First-principles data

formula & symmetry & system & method & remark & volume [Å³/atom] & measured \\
\hline
Se4TiZr & P2/m, #10 & under biaxial strain of -0.5% in the (100) plane & PBE+D3(BJ) & - & 22.2 & unstrained Se4TiZr (P2/m): volume 23.13 Å³/atom (diffraction) \\
rhombohedral graphite (C) & - & initial space group R-3m, form 1 & rVV10 & - & 8.9 & volume 8.74 Å³/atom (diffraction) \\
Ge2LaMn2 & I4/mmm, #139 & under biaxial strain of -3% in the (001) plane & DFT (LDA) & - & 16.6 & - \\
AlN3Sc2 & P-3m1, #164 & +1% strain applied along the [1-100] axis & DFT (PBEsol) & - & 10.3 & - \\
Cl2Li2N2NbTa & P-6m2, #187 & - & PBE+D3(BJ) & - & 12.7 & - \\
CrMoO6 & Amm2, #38 & - & DFT (PBEsol) & - & 13.7 & - \\
AlAs4Ga3 & P3m1, #156 & - & PET-OMAD-S+D3(BJ) (machine-learned potential) & - & 22.1 & - \\
Cu3Se2Te & P3m1, #156 & under biaxial strain of -1% in the (0001) plane & PET-OMAD-S (machine-learned potential) & - & 20.1 & - \\
A15 GeNb3 & - & - & DFT (PBE) & - & 17.2 & volume 17.25 Å³/atom (diffraction) \\
NiSc2SnO6 & P-6m2 & - & CHGNet 0.3.0 (machine-learned potential) & - & 12.4 & - \\
BiCd3P & Cmme, #67 & - & PET-OMat-S (machine-learned potential) & - & 27.8 & - \\
CsCl-type FeTi & - & under biaxial strain of +2.4% in the (001) plane & EAM (force field) & - & 14.3 & unstrained FeTi (Pm-3m): volume 13.18 Å³/atom (diffraction) \\
Al2FeLaO6 & Fm-3m, #225 & - & PET-OMat-S (machine-learned potential) & not the ground state & 10.5 & - \\
HfO6Pb2Zr & R3m, #160 & - & DFT (PBE) & - & 14.8 & - \\
Bi4Se3Te3 & Pm, #6 & under biaxial strain of +1% in the (001) plane & SevenNet-0+D3(BJ) (machine-learned potential) & - & 29.8 & - \\
Al3As5Ga3N & Pmm2, #25 & - & DFT (PBE) & - & 21.3 & - \\
Cu2O & Fm-3m, #225 & - & SevenNet-l3i5 (machine-learned potential) & - & 11.7 & Cu2O (Pn-3m): volume 12.96 Å³/atom (diffraction) \\
Pb6SeTe5 & C2/m, #12 & under biaxial strain of -1.2% in the (100) plane & GFN1-xTB (tight binding) & - & 29.1 & - \\
NbO4Ru & Cmmm, #65 & +1.2% strain applied along the [010] axis & DFT (PBEsol) & - & 11.1 & - \\
Mg2SSe & P3m1, #156 & - & PW91 & - & 25.5 & - \\
Al4BGaN6 & Cm, #8 & P = 9 GPa & PET-OMat-S (machine-learned potential) & - & 9.6 & - \\
CuO & F-43m, #216 & - & DFT (LDA) & - & 10.7 & CuO (C2/c): volume 10.13 Å³/atom (diffraction) \\
CN3Zr4 & R-3m, #166 & - & PET-OMat-S (machine-learned potential) & - & 12.4 & - \\
LiOsCa2O6 & Fm-3m & at 3 GPa & DFT (PBE) & - & 11.2 & - \\
CdTe5 & Pmna, #53 & +0.5% strain applied along the [010] axis & PBE+D3(BJ) & - & 30.9 & - \\
Co3GePtSi3 & R3, #146 & - & DFT (PBE) & - & 12.2 & - \\
Sn2Ge2STe3 & Cm & - & DFT (PBE) & - & 28.8 & - \\
AgNa2Sn & P63/mmc, #194 & +2.25% strain applied along the [0001] axis & PET-MAD-S 1.6 (machine-learned potential) & - & 26.2 & - \\
MnNbP2 & P-3m1, #164 & - & DFT (PBE) & - & 14.5 & - \\
AlN3Zr4 & P63/mmc, #194 & P = 7.5 GPa & DFT (PBEsol) & - & 13.4 & - \\
rhombohedral BaTiO3 & R3m & -3% uniaxial strain along [0001] & PW91 & - & 13.2 & unstrained BaTiO3 (R3m): volume 12.84 Å³/atom (diffraction) \\
In5N8Sc3 & Cmm2, #35 & under biaxial strain of -0.75% in the (010) plane & DFT (PBEsol) & - & 14.9 & - \\